Relaxed structures from a DFT study of Ag on La's site in La2O3 (P-3m1)

They can include metastable forms and reference structures, such as a clean host or a free molecule. Learned potentials proposed many of the starting structures, and made any amorphous part.

A periodic cell (AgLa23O36, charge +4), relaxed in DD-RSH-CAM with forces of up to 0.13 eV/Å left:
60
Lattice="7.8705 0 -6.1266 -3.9353 6.8161 -6.1266 3.9353 6.8161 6.1266" pbc="T T T"
O 3.869 6.865 -12.085
O 1.938 5.799 -8.353
O 5.9 5.759 -8.366
O 3.889 9.139 -8.219
La 3.842 4.649 -7.723
La 5.889 7.96 -7.676
La 1.804 8.017 -7.608
O 2.03 3.479 -6.15
O 5.845 3.607 -6.246
O 0.144 6.933 -6.186
O 5.859 10.299 -6.161
O 4.121 6.928 -6.119
O 7.887 6.474 -5.922
La -1.972 5.628 -4.659
La 5.847 5.864 -4.681
Ag 7.826 1.476 -4.595
La 3.82 2.356 -4.643
La 1.976 5.707 -4.609
La 0.085 9.089 -4.595
La 3.962 9.12 -4.562
La 7.921 9.155 -4.565
La 5.832 12.492 -4.605
O 5.891 1.276 -4.34
O -2.043 8.058 -4.333
O 0.011 4.596 -3.997
O 3.97 4.606 -4.017
O 7.831 11.4 -3.962
O 2.014 7.975 -3.923
O 5.943 8.054 -3.935
O 3.885 11.381 -3.912
O 7.862 3.016 -3.336
O 6.041 5.71 -2.317
O 3.901 2.317 -2.236
O 2.02 5.674 -2.166
O 9.769 5.696 -2.229
O -0.007 2.307 -2.135
O -0.013 8.981 -2.133
O 3.965 9.101 -2.105
O 7.936 9.161 -2.127
O 1.903 12.546 -2.054
La 0.021 4.615 -1.579
La 4.089 4.617 -1.624
La 1.955 1.173 -1.513
La 2.047 7.952 -1.527
La 5.983 7.999 -1.531
La 9.849 7.961 -1.525
La -0.051 11.27 -1.539
La 3.916 11.392 -1.503
La 7.875 4.653 -1.296
O 2.087 3.621 -0.12
O 5.845 3.426 -0.042
O 7.768 6.725 -0.038
O 1.914 10.266 0.038
O 3.892 6.738 0.088
La 2.096 5.794 1.483
La 3.94 9.134 1.538
La 5.853 5.723 1.6
O 3.938 4.498 2.234
O 1.996 7.993 2.18
O 5.882 7.986 2.194

A periodic cell (AgLa23O36, charge -3, net moment 1 μB), relaxed in DD-RSH-CAM with forces of up to 0.19 eV/Å left:
60
Lattice="7.8705 0 -6.1266 -3.9353 6.8161 -6.1266 3.9353 6.8161 6.1266" pbc="T T T"
O 1.942 5.631 -8.336
O 5.955 5.665 -8.228
La 1.918 7.881 -7.683
La 5.984 7.931 -7.68
La 3.933 4.5 -7.632
O 3.936 9.078 -7.482
O 5.458 3.457 -6.207
O -0.015 6.749 -6.172
O 3.853 6.527 -6.051
O 6.189 10.282 -6.051
Ag 7.871 2.266 -4.891
La 3.94 9.078 -4.805
La 3.967 2.225 -4.565
La 5.837 5.582 -4.622
La -1.947 5.715 -4.567
La 1.958 5.676 -4.636
La 7.866 9.066 -4.634
La -0.042 9.179 -4.622
La 6.015 12.472 -4.623
O 5.858 7.911 -4.097
O 1.968 7.996 -4.099
O 3.985 11.326 -4.097
O 5.812 1.044 -3.868
O 0.001 4.516 -3.94
O 3.881 4.481 -3.9
O 7.846 4.654 -3.866
O -1.847 7.901 -3.867
O 7.947 11.328 -3.9
O 3.936 9.079 -2.304
O 0 2.261 -2.217
O 1.923 5.739 -2.248
O 5.885 5.714 -2.208
O 7.836 9.005 -2.246
O 0.05 9.074 -2.209
O 2.051 12.492 -2.245
O 3.905 2.22 -2.1
O 9.818 5.718 -2.102
La 7.844 4.608 -1.553
La 1.998 7.966 -1.591
La 5.869 7.956 -1.592
La 3.945 11.313 -1.588
La 1.919 1.083 -1.482
La 0.064 4.514 -1.484
La 3.909 4.555 -1.504
La 9.825 8.005 -1.48
La 0.031 11.365 -1.508
O 2.24 3.753 -0.084
O 3.963 6.913 -0.07
O 2.045 10.138 -0.069
O 5.801 10.182 -0.069
O 0.172 13.204 -0.079
O 0.061 6.819 -0.044
O 7.83 6.851 -0.044
O 5.705 3.609 0.073
La 5.915 5.673 1.493
La 3.936 9.079 1.511
La 1.922 5.662 1.562
O 3.919 4.607 2.224
O 1.982 7.95 2.187
O 5.891 7.949 2.186

A periodic cell (AgLa23O36, charge -4), relaxed in DD-RSH-CAM:
60
Lattice="7.8705 0 -6.1266 -3.9353 6.8161 -6.1266 3.9353 6.8161 6.1266" pbc="T T T"
O 2.001 5.572 -8.423
O 5.915 5.669 -8.143
La 1.965 7.811 -7.753
La 6.027 7.998 -7.806
La 3.93 4.471 -7.632
O 3.916 9.063 -7.141
O 0.168 6.599 -6.339
O 5.529 3.374 -6.223
O 3.716 6.408 -6.056
O 6.303 10.297 -6.057
La 3.914 9.114 -4.813
La 5.704 5.63 -4.669
La 7.857 9.031 -4.665
La 6.034 12.418 -4.665
La 3.912 2.228 -4.573
La -1.937 5.593 -4.585
La 1.89 5.712 -4.639
La -0.006 9.274 -4.641
Ag 8.071 2.319 -4.105
O 5.815 7.917 -4.127
O 1.962 8.037 -4.11
O 3.992 11.348 -4.119
O 5.627 0.921 -3.951
O 7.778 5.125 -3.979
O -0.011 4.457 -3.852
O 3.817 4.461 -3.903
O -1.301 7.583 -3.912
O 7.966 11.296 -3.902
O 7.814 8.992 -2.255
O 3.934 9.09 -2.275
O 0.083 9.208 -2.255
O 5.793 5.686 -2.247
O 1.907 5.764 -2.226
O 2.056 12.505 -2.24
O 3.937 2.212 -2.063
O 9.778 5.721 -2.057
O -0.007 2.261 -2.044
La 7.791 4.572 -1.699
La 5.846 7.932 -1.601
La 1.969 8.009 -1.605
La 3.972 11.331 -1.606
La 3.871 4.539 -1.517
La 9.779 8.014 -1.452
La 0.013 11.423 -1.524
La 1.938 1.078 -1.45
La 0.055 4.543 -1.448
O 0.103 7.055 -0.184
O 2.135 3.712 -0.138
O 7.668 6.879 -0.107
O 5.784 10.154 -0.051
O 0.2 13.323 -0.088
O 3.953 6.95 -0.031
O 2.077 10.168 -0.014
O 5.644 3.734 0.087
La 1.952 5.722 1.54
La 5.937 5.713 1.466
La 3.934 9.071 1.521
O 3.916 4.705 2.214
O 2.012 7.97 2.247
O 5.861 7.987 2.27

A periodic cell (AgLa23O36, charge -4, net moment 2 μB), relaxed in DD-RSH-CAM:
60
Lattice="7.8705 0 -6.1266 -3.9353 6.8161 -6.1266 3.9353 6.8161 6.1266" pbc="T T T"
O 1.959 5.559 -8.405
O 5.998 5.681 -8.238
La 5.918 8.021 -7.823
La 3.979 4.534 -7.678
La 1.96 7.797 -7.733
O 3.846 9.109 -7.209
O 0.135 6.597 -6.294
O 5.566 3.434 -6.245
O 3.799 6.439 -6.076
O 6.222 10.322 -6.061
La 3.941 9.121 -4.8
La 5.78 5.618 -4.667
La 1.935 5.693 -4.656
La 7.876 9.04 -4.68
La 3.899 2.257 -4.581
La -1.941 5.652 -4.583
La 0.008 9.291 -4.611
La 6.059 12.478 -4.635
Ag 8.018 2.193 -4.173
O 5.852 7.924 -4.131
O 1.979 8.022 -4.122
O 3.982 11.36 -4.116
O 5.683 1.033 -3.952
O -1.563 7.777 -4.048
O 0.007 4.486 -3.891
O 3.867 4.481 -3.903
O 7.752 4.692 -3.948
O 7.98 11.28 -3.949
O 5.844 5.716 -2.253
O 7.83 9.025 -2.267
O 3.941 9.084 -2.293
O 1.935 5.756 -2.246
O 0.102 9.118 -2.205
O 2.033 12.499 -2.206
O 3.928 2.226 -2.065
O 0.005 2.272 -2.054
O 9.739 5.772 -2.09
La 7.816 4.586 -1.587
La 2.003 7.983 -1.583
La 5.872 7.953 -1.594
La 3.946 11.324 -1.589
La 0.069 4.561 -1.464
La 3.901 4.556 -1.502
La 9.797 8.029 -1.456
La -0.049 11.401 -1.526
La 1.946 1.083 -1.436
O 2.142 3.697 -0.103
O 7.707 6.905 -0.081
O 3.987 6.955 -0.06
O 0.1 13.353 -0.13
O 0.139 6.853 -0.035
O 2.08 10.124 -0.018
O 5.802 10.154 -0.022
O 5.635 3.761 0.101
La 5.922 5.727 1.492
La 3.928 9.073 1.533
La 1.875 5.65 1.582
O 3.916 4.723 2.231
O 2.002 7.954 2.235
O 5.869 7.991 2.282

A periodic cell (AgLa23O36, charge -4), relaxed in DD-RSH-CAM with forces of up to 0.11 eV/Å left:
60
Lattice="7.8705 0 -6.1266 -3.9353 6.8161 -6.1266 3.9353 6.8161 6.1266" pbc="T T T"
O 1.917 5.624 -8.366
O 5.834 5.638 -7.915
La 1.954 7.861 -7.685
La 6.13 7.914 -7.689
La 3.849 4.469 -7.589
O 3.97 9.093 -7.365
O 5.382 3.261 -6.191
O -0.058 6.688 -6.242
O 3.625 6.485 -6.042
O 6.232 10.392 -5.983
La 3.977 9.168 -4.858
La 5.7 5.574 -4.684
La 7.89 9.135 -4.676
La 1.814 5.803 -4.611
La -0.007 9.156 -4.571
La 6.035 12.506 -4.619
La 3.929 2.215 -4.549
La -1.868 5.748 -4.54
Ag 8.457 2.01 -4.292
O 5.854 7.895 -4.251
O 2.022 8.136 -4.149
O 3.957 11.397 -4.115
O 7.722 4.688 -3.991
O 5.794 1.073 -3.857
O -0.03 4.416 -3.915
O 3.813 4.465 -3.922
O 7.999 11.404 -3.873
O -0.463 7.101 -3.4
O 5.803 5.72 -2.286
O 1.997 5.799 -2.284
O 7.77 9.023 -2.324
O 3.935 9.108 -2.346
O 1.99 12.507 -2.253
O 9.7 5.716 -2.151
O 0.064 9.297 -2.173
O -0.048 2.295 -2.064
O 3.898 2.22 -2.042
La 7.755 4.6 -1.651
La 1.945 8.011 -1.658
La 0.093 4.624 -1.553
La 5.822 7.967 -1.62
La 3.905 11.322 -1.599
La 1.878 1.112 -1.471
La 3.869 4.547 -1.508
La 9.756 8.036 -1.475
La -0.05 11.492 -1.543
O 2.039 3.852 -0.214
O 0.018 13.383 -0.152
O 3.981 6.95 -0.068
O 7.713 6.899 -0.089
O 0.198 6.972 -0.132
O 5.737 10.117 -0.126
O 5.679 3.676 0.043
O 2.078 10.182 -0.02
La 1.843 5.679 1.511
La 5.878 5.705 1.463
La 3.907 9.05 1.495
O 3.856 4.653 2.153
O 1.974 7.962 2.216
O 5.842 7.967 2.247

A periodic cell (AgLa23O36, charge -4), relaxed in HSE06:
60
Lattice="7.8705 0 -6.1266 -3.9353 6.8161 -6.1266 3.9353 6.8161 6.1266" pbc="T T T"
O 1.91 5.632 -8.365
O 5.829 5.635 -7.917
La 1.955 7.87 -7.682
La 6.124 7.91 -7.684
La 3.838 4.474 -7.591
O 3.972 9.089 -7.382
O 5.393 3.264 -6.194
O -0.054 6.696 -6.244
O 3.632 6.492 -6.039
O 6.216 10.394 -5.986
La 3.975 9.165 -4.865
La 5.705 5.578 -4.697
La 7.893 9.141 -4.677
La 3.924 2.22 -4.554
La 1.815 5.794 -4.604
La -0.011 9.154 -4.581
La 6.026 12.518 -4.624
La -1.874 5.753 -4.543
Ag 8.522 1.963 -4.289
O 5.86 7.899 -4.248
O 2.024 8.133 -4.151
O 3.957 11.396 -4.11
O 7.724 4.655 -4.005
O 5.811 1.093 -3.867
O -0.032 4.414 -3.91
O 3.813 4.468 -3.925
O 7.991 11.412 -3.882
O -0.455 7.102 -3.397
O 5.815 5.72 -2.292
O 1.993 5.795 -2.27
O 7.772 9.026 -2.318
O 3.937 9.108 -2.343
O 9.694 5.717 -2.164
O 0.052 9.301 -2.171
O 1.981 12.512 -2.245
O -0.048 2.297 -2.062
O 3.896 2.222 -2.046
La 7.761 4.59 -1.651
La 1.939 8.018 -1.654
La 5.828 7.965 -1.614
La 3.898 11.33 -1.592
La 1.879 1.115 -1.457
La 3.879 4.549 -1.504
La 0.081 4.62 -1.533
La 9.763 8.032 -1.464
La -0.059 11.493 -1.535
O 2.038 3.829 -0.208
O -0.011 13.406 -0.165
O 3.98 6.948 -0.074
O 7.718 6.891 -0.084
O 0.187 6.968 -0.12
O 5.738 10.122 -0.125
O 5.697 3.677 0.035
O 2.072 10.187 -0.022
La 1.845 5.673 1.506
La 5.877 5.703 1.463
La 3.904 9.05 1.491
O 3.854 4.649 2.152
O 1.97 7.958 2.213
O 5.841 7.968 2.249

A periodic cell (AgLa23O36, charge -4), relaxed in r2SCAN with forces of up to 0.15 eV/Å left:
60
Lattice="7.8705 0 -6.1266 -3.9353 6.8161 -6.1266 3.9353 6.8161 6.1266" pbc="T T T"
O 1.905 5.639 -8.361
O 5.825 5.627 -7.931
La 1.962 7.882 -7.675
La 6.107 7.913 -7.686
La 3.836 4.485 -7.589
O 3.979 9.085 -7.409
O 5.437 3.292 -6.203
O -0.055 6.718 -6.24
O 3.657 6.525 -6.037
O 6.18 10.391 -6
La 3.973 9.158 -4.862
La 5.719 5.578 -4.714
La 7.891 9.135 -4.679
La 3.934 2.233 -4.567
La 1.819 5.798 -4.599
La -0.033 9.138 -4.583
La 6.004 12.528 -4.632
La -1.88 5.761 -4.528
Ag 8.486 1.962 -4.299
O 5.867 7.903 -4.231
O 2.022 8.134 -4.138
O 3.948 11.395 -4.094
O 7.73 4.638 -4.022
O 5.816 1.099 -3.876
O -0.033 4.412 -3.913
O 3.808 4.48 -3.935
O 7.977 11.411 -3.891
O -0.434 7.091 -3.384
O 5.817 5.719 -2.291
O 1.991 5.778 -2.252
O 7.77 9.036 -2.307
O 3.931 9.107 -2.331
O 9.701 5.715 -2.178
O 0.054 9.303 -2.154
O 1.983 12.522 -2.237
O 3.905 2.234 -2.064
O -0.047 2.292 -2.082
La 7.767 4.577 -1.654
La 1.938 8.007 -1.644
La 5.827 7.962 -1.612
La 3.891 11.334 -1.58
La 0.068 4.595 -1.515
La 3.882 4.552 -1.506
La -0.053 11.493 -1.528
La 1.887 1.139 -1.441
La 9.773 8.031 -1.45
O 2.052 3.764 -0.203
O -0.039 13.435 -0.172
O 0.162 6.941 -0.106
O 3.974 6.921 -0.075
O 7.737 6.887 -0.072
O 5.758 10.141 -0.113
O 5.715 3.654 0.025
O 2.051 10.202 -0.024
La 1.846 5.668 1.496
La 5.885 5.709 1.464
La 3.905 9.049 1.481
O 3.865 4.644 2.145
O 1.969 7.961 2.201
O 5.848 7.976 2.239
